Calculated properties

- FeGaV (#107): GGA-PBEsol elastic tensor component C13 174.3 GPa, elastic tensor component C33 232.4 GPa, elastic tensor component C44 115.3 GPa, VRH Poisson's ratio 0.304, polycrystalline longitudinal elastic wave velocity vl 6.327 km/s, transverse acoustic velocity vT in polycrystalline form 3.355 km/s
- Sb2SSeTe (Cm), sheet, 2 layers: HSE06+D3 (remark: doubtful) ionization potential (IP) 5.69 eV
- Ag (#225), substitutional Ru dopant (Ru_Ag), 1 of 27 replaced: HSE06 (remark: doubtful) DOS near EF (about ±0.4 eV) 0.289 states/eV per atom
- M'-type O4TaY, Fe substitutional on Ta (Fe_Ta), 1 of 4 replaced: HSE06 calculated maximum gap around the Fermi energy 2.490 eV, calculated energy gap between occupied and unoccupied states 2.490 eV, M_tot per cell 3 μ_B, maximum spin magnetic moment on a single atom 2.530 μ_B; vs experiment: O4TaY (P2/c): optical gap 5.1 eV (at an unstated temperature, from absorption and luminescence, on a powder)
- Au4In5Sn3 (#160), Cd substitutional on In (Cd_In) (site 1 of 5), 6.67% Cd-doped: TASK DOS near EF (about ±0.4 eV) 0.317 states/eV per atom
- PtY2Zn5 (#11), Au substitutional on Zn (Au_Zn) (9-fold site), 1 of 20 replaced: GGA-PBEsol DOS near EF (about ±0.4 eV) 0.491 states/eV per atom
- Sn4Se3S (Cm): rev-vdW-DF2 cell volume per atom 26.3 Å³ per atom
- CsRhSe2 (P-3m1), neutral Rh interstitial, 36-atom cell: vdW-DF-cx M_tot per cell 0.998 μ_B, maximum spin magnetic moment on a single atom 0.374 μ_B
- C3N4Zr8 (#12), neutral C vacancy (V_C) (site 2 of 2), supercell of 30 atoms: GGA-PBEsol DOS near EF (about ±0.4 eV) 0.300 states/eV per atom
- In4SbSe3 (#139), neutral Se vacancy (V_Se) (site 1 of 2), supercell of 32 atoms: r2SCAN+SOC DOS near EF (about ±0.4 eV) 0.289 states/eV per atom
- Sb6STe8 (Cm), sheet, 2 layers: MS0 (remark: doubtful) ionization potential (IP) 5.09 eV
- Br2Cl3Tl5 (#12): r²SCAN (remark: doubtful) conduction-band effective mass 0.33 m_0
- MgRhZn (#6): r²SCAN cell volume per atom 14.6 Å³ per atom
- PtAgF6 (R-3), neutral Ag-on-Pt antisite, 32-atom cell, from the pure elements: optB88-vdW (remark: doubtful: it includes the strain energy of another functional's geometry) energy of formation 1.95 eV
- Nb2WCrC2 (P4mm), (110) surface, 11.1 Å film: HSE06 calculated energy band gap 0.00 eV
- FeNb2 (#139), (1 0 0) slab, 6.2 Å thick layer: r2SCAN+rVV10 calculated energy band gap 0.00 eV
- NbTe5 (#63): SCAN+rVV10 (remark: doubtful: it includes the strain energy of another functional's geometry) formation enthalpy -0.24 eV/atom
- NiBiTe (Pmn21), Al substituting for Ni, 1 in 8: r2SCAN+rVV10 DOS near EF (about ±0.4 eV) 0.459 states/eV per atom
- PtRhSi2Y (#67), Zr substitutional on Y (Zr_Y), 1 of 6 replaced: r2SCAN+SOC DOS near EF (about ±0.4 eV) 0.348 states/eV per atom
- GeMn3 (#194), Si substitutional on Ge (Si_Ge), 1 of 6 replaced: GGA-PBEsol DOS near EF (about ±0.4 eV) 1.218 states/eV per atom, spin polarization near the Fermi level 39.07 %, M_tot per cell 25.98 μ_B, maximum spin magnetic moment on a single atom 1.493 μ_B
- NiPt2 (#141), (0 0 1) slab, 11.4 Å thick layer: vdW-DF-C09 work function Φ 5.38 eV
- IrLa2Mg4Rh (#38), (0 1 0) slab, 4.1 Å thick layer: PET-OMAD-S (machine-learned potential) γ_surf 0.78 J m⁻²
- AgAu8PdSr2 (#187): HSE06 (remark: doubtful) DOS near EF (about ±0.4 eV) 0.280 states/eV per atom
- MgIrZn2 (I-4m2), Ag substituting for Mg, 1 in 9: GGA-PBEsol DOS near EF (about ±0.4 eV) 0.376 states/eV per atom